Computed values

Within HSE06 hybrid DFT, LaCsSTe in #160 (-1.2% biaxial strain in the (0001) plane) is found to have a calculated minimum direct band gap of 2.734 eV, an energy difference ΔE with respect to the unstrained lattice of 2.359 meV/atom and a mean in-plane stress σ∥ (positive = tensile) of -0.792 GPa.
MnTiSe8 in #89 was studied in r2SCAN+rVV10 (remark: doubtful: it includes the strain energy of another functional's geometry), where its ΔEf equals -0.35 eV atom⁻¹.
TiOF2 in #15 was studied in r2SCAN meta-GGA, where its mean atomic volume equals 12.9 Å^3/atom.
AlGeTe3 in #162 was studied in PET-OMAD-S (machine-learned potential) (remark: doubtful: it includes the strain energy of another functional's geometry), where its ΔEf equals -0.22 eV atom⁻¹.
SnMoS2Te2 in #164 was studied in HSEsol, where its calculated band gap Eg equals 0.00 eV.
AgLiRbF6 in #163 was studied in GGA-PBEsol, where its ΔEf equals -1.81 eV atom⁻¹.
Within optB88-vdW, SnVTa2Se8 in #156 (-3% uniaxial strain along [11-20], other dimensions held) is found to have a total magnetic moment per atom of 0.09 μB/atom.
hexagonal InNi3 (+3% biaxial strain in the (0001) plane) was studied in CHGNet 0.3.0 (machine-learned potential), where its energy difference ΔE with respect to the unstrained lattice equals 11.52 meV/atom and its mean in-plane stress σ∥ (positive = tensile) equals 3.883 GPa.
Lu2ZnSi2 in Immm was studied in GGA-PBEsol, where its wavenumber of the lowest-lying optical phonon at the Brillouin zone centre (negative if imaginary) equals 92.14 cm⁻¹.
Within r2SCAN+D3(BJ), COTe in #160 is found to have a me* of 1.08 m_e.
Within HSE06 hybrid DFT, ordered Cu2Si0.5Ge0.5Te3 in #8 is found to have a mean density of states in a window of roughly ±0.4 eV centred on EF of 0.086 states/eV per atom.
Cd2SnO4 in Pbam was studied in DFT-LDA (remark: doubtful: it includes the strain energy of another functional's geometry), where its ΔEf equals -1.65 eV atom⁻¹.
Within PET-MAD-S 1.6+D3(BJ) (machine-learned potential), Sc2H2IBr3 in #156 is found to have a ΔEf of -1.61 eV atom⁻¹.
Within DFT-LDA, C2Cl4N3P in #63 (-0.75% biaxial strain in the (010) plane) is found to have an energy difference ΔE with respect to the unstrained lattice of 0.188 meV/atom and a mean in-plane stress σ∥ (positive = tensile) of -0.238 GPa.
NaK2NF6 in #225 was studied in GGA-PBEsol, where its ΔEf equals -1.62 eV atom⁻¹.
Within PBEsol+DMFT, MnGe in #198 (-1.5% uniaxial strain along [001]) is found to have a calculated band gap Eg of 0.00 eV. Experimentally, unstrained MnGe (P213) has a band gap of 0 eV (a metal, no gap).